DFT results

Calculations on Cs4WSO6 (P3) with PBE yield a mean atomic volume of 27.9 Å3/atom.

With PBE, we obtain for SnMgTe2 (R-3m) a calculated energy gap of 0.00 eV.

With PBEsol, we obtain for ordered Sc0.5In0.5N (R-3m) (remark: doubtful: it includes the strain energy of another functional's geometry) a formation enthalpy of -0.91 eV atom⁻¹.

In experiments on CdSe (P63mc), the volume is 28.05 Å³/atom (diffraction). Calculations on CdSe (Fm-3m) with r2SCAN+rVV10 yield a mean atomic volume of 22.7 Å3/atom.